Compound  Space group  System  Method  Remark  Result  experiment
MgLaScCd  F-43m  +1% axial strain in the [100] direction  r2SCAN  -  density of states within about 0.2 eV of the Fermi level 1.120 states/eV per atom; mean Fermi velocity 2.611 10⁵ m/s; energy relative to the unstrained cell 0.455 meV/atom; uniaxial stress, positive in tension 0.584 GPa  -
L10 iron platinum  P4/mmm  -  r2SCAN  -  density of states within about 0.2 eV of the Fermi level 0.612 states/eV per atom; mean Fermi velocity 5.360 10⁵ m/s; spin polarisation near the Fermi level -54.76 %; largest spin moment on one atom 3.281 μB  ordered moment = 2.8 μB (for Fe, by neutron diffraction, on a bulk sample)
TiBiS2  P-6m2  +1.8% shear strain between [11-20] and [0001]  r2SCAN  -  density of states within about 0.2 eV of the Fermi level 0.279 states/eV per atom; spin polarisation near the Fermi level 4.24 %; largest spin moment on one atom 0.695 μB; energy relative to the unstrained cell 0.168 meV/atom; shear stress 0.137 GPa  -
YNiHgSi2  I-4m2  -  LDA (VWN)  -  density of states within about 0.2 eV of the Fermi level 0.251 states/eV per atom  -
Hf3Zn2In  P4/mmm  +1% axial strain along [001] at fixed cross-section  optB88-vdW  -  density of states within about 0.2 eV of the Fermi level 0.775 states/eV per atom  -
Ga4N3Sb  P3m1  cell parameters taken from Ga4N3As  BEEF-vdW  -  density of states within about 0.2 eV of the Fermi level 0.352 states/eV per atom  -
LiSnP  P63mc  -  LAK  -  density of states within about 0.2 eV of the Fermi level 0.272 states/eV per atom  -
Ti4ZnCoN2  Amm2  (010)-plane biaxial strain: +1.2%  BEEF-vdW  -  density of states within about 0.2 eV of the Fermi level 0.628 states/eV per atom  -
L21 Fe2MnGa  -  -  HSE06  not the ground state  density of states within about 0.2 eV of the Fermi level 0.613 states/eV per atom; spin polarisation near the Fermi level -64.88 %; largest spin moment on one atom 4.042 μB  -
Ag2AuIn  R3m  cell parameters taken from Ag2ZnIn  r2SCAN  -  density of states within about 0.2 eV of the Fermi level 0.309 states/eV per atom; Drude plasma energy (mean over directions) 7.201 eV; Drude plasma energy (in the basal plane) 7.346 eV; Drude plasma energy (along c) 6.902 eV; resistivity times mean free path, ρλ (mean over directions) 11.20 10⁻¹⁶ Ω m²; resistivity times mean free path, ρλ (in the basal plane) 10.95 10⁻¹⁶ Ω m²  -
Ta2WTi  Fm-3m  cell parameters taken from Ta2WRu  LDA (VWN)  -  density of states within about 0.2 eV of the Fermi level 1.378 states/eV per atom  -
ZrTe2S  P21/m  -  r2SCAN+D3(BJ)  -  density of states within about 0.2 eV of the Fermi level 0.163 states/eV per atom  -
SrZrCu2  P4/mmm  -  PBEsol  -  density of states within about 0.2 eV of the Fermi level 0.912 states/eV per atom; mean Fermi velocity 3.073 10⁵ m/s; shear modulus (Hill average) 30.38 GPa; Young's modulus (Hill average) 79.05 GPa; elastic constant C11 101.0 GPa; elastic constant C12 57.87 GPa  -
WMoPtAl  F-43m  cell parameters taken from WMoNiAl  r2SCAN  -  density of states within about 0.2 eV of the Fermi level 0.677 states/eV per atom; mean Fermi velocity 3.733 10⁵ m/s  -
Mg2Y3Lu  P4/mmm  -  r2SCAN+rVV10  -  density of states within about 0.2 eV of the Fermi level 1.239 states/eV per atom  -
CrAg3Se4  P-43m  -  PBEsol  -  density of states within about 0.2 eV of the Fermi level 0.481 states/eV per atom; spin polarisation near the Fermi level 66.00 %; shear modulus (Hill average) 7.30 GPa; Young's modulus (Hill average) 19.89 GPa; elastic constant C11 40.58 GPa; elastic constant C12 16.05 GPa  -
HfZr2CN2  Imm2  -  TM  -  density of states within about 0.2 eV of the Fermi level 0.279 states/eV per atom  -
PdSn2  Fm-3m  -  r2SCAN  -  density of states within about 0.2 eV of the Fermi level 0.362 states/eV per atom; mean Fermi velocity 10.25 10⁵ m/s; Drude plasma energy (mean over directions) 6.676 eV; resistivity times mean free path, ρλ (mean over directions) 11.80 10⁻¹⁶ Ω m²  -
BaCdGa3  I-4m2  -  r2SCAN+rVV10  -  density of states within about 0.2 eV of the Fermi level 0.321 states/eV per atom  -
orthorhombic PtSi  Pnma  -1% uniaxial strain along [001]  r2SCAN+SOC  -  density of states within about 0.2 eV of the Fermi level 0.226 states/eV per atom; energy relative to the unstrained cell 0.989 meV/atom; uniaxial stress, positive in tension -2.175 GPa  -
TiAuSi2  P4/mmm  -  vdW-DF3-opt1  -  density of states within about 0.2 eV of the Fermi level 0.572 states/eV per atom; mean Fermi velocity 3.914 10⁵ m/s  -
MnAl2Si  P63/mmc  -  r2SCAN  -  density of states within about 0.2 eV of the Fermi level 0.431 states/eV per atom  -
CaYB2O6  R-3  cell parameters taken from BaYB2O6  r2SCAN  doubtful: the average over energy may be far from the value at the Fermi level itself, and can even change the other way  density of states within about 0.2 eV of the Fermi level 0.810 states/eV per atom  -
Li5Cu  P4/mmm  cell parameters taken from Ag5Cu  optB88-vdW  -  density of states within about 0.2 eV of the Fermi level 0.422 states/eV per atom  -